DFT results

hexagonal Pd2Ge [P-62m, no. 189] by DFT (r2SCAN) -> ρ(300 K) 16.6 uOhm cm
shandite (Ni3Pb2S2) by DFT (PBEsol) -> ρ(300 K) 94.6 uOhm cm
Ni2BeZn2 [I4/mmm, no. 139] by DFT (r2SCAN) -> ρ(300 K) 5.7 uOhm cm
Pt3Hg [P4/mmm, no. 123] by DFT (PBEsol) -> ρ(300 K) 16.2 uOhm cm
ordered PtTe0.5Se0.5 [R3m, no. 160] by DFT (PBEsol) -> ρ(300 K) 15.1 uOhm cm
Ac3InN [Pm-3m, no. 221] by DFT (r2SCAN) -> ρ(300 K) 40.5 uOhm cm
scandium monosulphide (ScS) [P6_3/mmc, no. 194] by DFT (r2SCAN) -> ρ(300 K) 47.5 uOhm cm [expt.: ScS (Fm-3m): resistivity = 20 μΩ cm (300 K)]
WSi [P2_13, no. 198] by DFT (PBEsol) -> ρ(300 K) 65.3 uOhm cm
LiMgIrAl [R-3m, no. 166] by DFT (r2SCAN) -> ρ(300 K) 9.1 uOhm cm
HfSiSe [P4/nmm] by DFT (PBEsol) -> ρ(300 K) 18.0 uOhm cm
Ir2AlGe2 [P-3m1, no. 164] by DFT (PBEsol) -> ρ(300 K) 15.9 uOhm cm
LiYPd2As2 [P-3m1] by DFT (r2SCAN) -> ρ(300 K) 31.0 uOhm cm
RhTe [P63/mmc] by DFT (r2SCAN) -> ρ(300 K) 25.1 uOhm cm
Sr2N [R-3m] by DFT (r2SCAN) -> ρ(300 K) 8.5 uOhm cm
LiPd2Al [Fm-3m, no. 225] by DFT (r2SCAN) -> ρ(300 K) 6.0 uOhm cm
LaAuSb2 [P4/nmm, no. 129] by DFT (r2SCAN) -> ρ(300 K) 45.8 uOhm cm
RbSc3Bi2Te2 [R-3m, no. 166] by DFT (PBEsol) -> ρ(300 K) 56.5 uOhm cm
Li2MgAu [F-43m, no. 216] by DFT (r2SCAN) -> ρ(300 K) 11.8 uOhm cm
AuCu3-type YIn3 by DFT (r2SCAN) -> ρ(300 K) 13.3 uOhm cm [expt.: resistivity = 8 μΩ cm (single crystal, 295 K, four-wire resistance)]
LaAuSiH [P3m1, no. 156] by DFT (r2SCAN) -> ρ(300 K) 55.6 uOhm cm
CaIrGeH [P4/nmm, no. 129] by DFT (r2SCAN) -> ρ(300 K) 28.2 uOhm cm
Pd2CuZn [Fm-3m, no. 225] by DFT (PBEsol) -> ρ(300 K) 2.6 uOhm cm
La2Ni2I [Ama2] by DFT (r2SCAN) -> ρ(300 K) 150.8 uOhm cm
YMgCd2 [Fm-3m, no. 225] by DFT (r2SCAN) -> ρ(300 K) 11.0 uOhm cm